Computed values

TaPtSe<sub>3</sub>Te [P3m1] | rVV10 | atomic volume 24.3 A^3/atom
Ti<sub>10</sub>VCr [P-62m], superlattice period 1 + 1 | optB88-vdW | electronic DOS in a window of about ±0.4 eV centered on the Fermi energy 1.475 states/eV per atom | electron spin polarization in an energy window around E<sub>F</sub> 10.08 % | maximum atom-resolved spin moment 2.604 Bohr magnetons
PbAt<sub>2</sub>, atomically thin sheet | HSE | ionization potential (IP) 6.36 eV
VWO4 [P21/m], 4 + 4 superlattice | GGA-PBEsol | electron spin polarization in an energy window around E<sub>F</sub> 57.22 % | maximum atom-resolved spin moment 0.995 Bohr magnetons
MnCu<sub>2</sub>Ag<sub>2</sub>ZnAl<sub>2</sub> [P4mm], superlattice period 1 + 1 | PBEsol+SOC | electronic DOS in a window of about ±0.4 eV centered on the Fermi energy 0.369 states/eV per atom | maximum atom-resolved spin moment 3.386 Bohr magnetons | maximum magnitude of the site-projected orbital moment 0.002 Bohr magnetons
Sc3BiSe2 [Immm] | r²SCAN | formation enthalpy -1.45 eV per atom
LaRuGe [P4/nmm] | LDA | theoretical bandgap 0.00 eV
C15 HfCr<sub>2</sub> | r²SCAN | bulk modulus 202 GPa
MoPt<sub>2</sub> [I4/mmm] | HSE | electronic DOS in a window of about ±0.4 eV centered on the Fermi energy 0.508 states/eV per atom | G<sub>VRH</sub> 129.0 GPa | polycrystalline Young's modulus (Hill) 336.3 GPa | elastic stiffness c11 541.1 GPa | elastic stiffness c12 109.8 GPa | elastic stiffness c13 206.9 GPa
Sn [P6/mmm] | PET-OMat-S (machine-learned potential) | atomic volume 28.0 A^3/atom; vs measured: Sn (I41/amd): volume 27.05 Å³/atom (diffraction)
HfFeAg<sub>4</sub> [F-43m] | r²SCAN | magnetic moment per atom 0.32 μB/atom
AgRuRh<sub>2</sub>Co<sub>2</sub> [Pmm2], superlattice period 1 + 1 | LDA | magnetic moment per atom 0.64 μB/atom
FeMoCoPt [P4/nmm], 1 + 1 superlattice | BEEF-vdW | magnetic moment per atom 1.00 μB/atom
Ca<sub>2</sub>Ni<sub>3</sub>CuSiGe [P3m1], superlattice period 2 + 2 | r²SCAN | electronic DOS in a window of about ±0.4 eV centered on the Fermi energy 0.487 states/eV per atom
ZrHfCrSe [Pmma], superlattice period 2 + 2 | HSE | electronic DOS in a window of about ±0.4 eV centered on the Fermi energy 0.471 states/eV per atom | electron spin polarization in an energy window around E<sub>F</sub> 6.14 % | maximum atom-resolved spin moment 3.818 Bohr magnetons
CaMgPb<sub>2</sub>P<sub>4</sub> [I-4], superlattice period 3 + 3 | r²SCAN | electron effective mass 0.18 m₀
PbSnSSe [Cm] | optB88-vdW | hole eff. mass (directional harmonic avg.) 0.331 m₀
BaSrCu<sub>6</sub>Si<sub>2</sub> [P2<sub>1</sub>/m], superlattice period 2 + 2 | r²SCAN | mean nearest-neighbour (NN) distance of barium for a coordination number of 16 3.344 Å | mean nearest-neighbour (NN) distance of strontium for a coordination number of 16 3.221 Å
IrSn<sub>2</sub> [Fm-3m] | GGA-PBEsol | formation enthalpy -0.32 eV per atom
InGaAs<sub>2</sub> [P3m1], superlattice period 3 + 3 | GGA-PBEsol | atomic volume 25.5 A^3/atom
VTe<sub>2</sub> [P-3m1] | rVV10 | theoretical bandgap 0.00 eV
Ti<sub>4</sub>In [Immm] | WC | electronic DOS in a window of about ±0.4 eV centered on the Fermi energy 1.344 states/eV per atom
wurtzite ZnO [P6<sub>3</sub>mc] | PET-OMat-S+D3(BJ) (machine-learned potential) | atomic volume 12.1 A^3/atom; vs measured: volume 11.90 Å³/atom (298 K, diffraction)
YSc2Pd3 [P4/mmm] | r2SCAN-L | electronic DOS in a window of about ±0.4 eV centered on the Fermi energy 0.689 states/eV per atom
BiTaO<sub>4</sub> [I4<sub>1</sub>/amd] | SevenNet-0 (machine-learned potential) | atomic volume 16.1 A^3/atom; vs measured: BiTaO4 (Pnna): volume 13.72 Å³/atom (diffraction)
ZnSnO<sub>3</sub>, atomically thin sheet | HSE12s (remark: doubtful) | ionization potential (IP) 6.45 eV
NbAs [I41md] | PET-MAD-S 1.6 (machine-learned potential) | formation enthalpy -0.79 eV per atom
SrCaIr<sub>2</sub>O<sub>6</sub> [Amm2], superlattice period 1 + 1 | SevenNet-l3i5 (machine-learned potential) | G<sub>VRH</sub> 61.28 GPa | polycrystalline Young's modulus (Hill) 161.6 GPa | frequency of the highest optical mode at Γ in the computed cell 615.2 cm-1 | Poisson's ratio ν<sub>H</sub> in the Hill approximation 0.319 | longitudinal sound velocity v<sub>l</sub> (polycrystalline) 5.269 km/s | transverse sound velocity v<sub>t</sub> of the polycrystalline aggregate 2.719 km/s
W<sub>2</sub>Co<sub>5</sub>Ir<sub>5</sub> [Pmma], superlattice period 2 + 2 | r²SCAN | magnetic moment per atom 0.55 μB/atom
AgLaPdPtAl<sub>2</sub> [P2/c], superlattice period 2 + 2 | GGA-PBEsol | theoretical bandgap 0.00 eV
ErPS<sub>4</sub> [I4<sub>1</sub>/amd] | PBEsol+U | magnetic moment per atom 0.50 μB/atom
In<sub>2</sub>SeS [Pmn2<sub>1</sub>], superlattice period 2 + 2 | r²SCAN | threshold energy for strong absorption (10 per micrometer) 2.121 eV | optical reflectance for 589 nm light 34.49 % | index of refraction at 589 nm 3.793 | k (589 nm) 0.433 | index of refraction at 193 nm 1.725 | k (193 nm) 1.946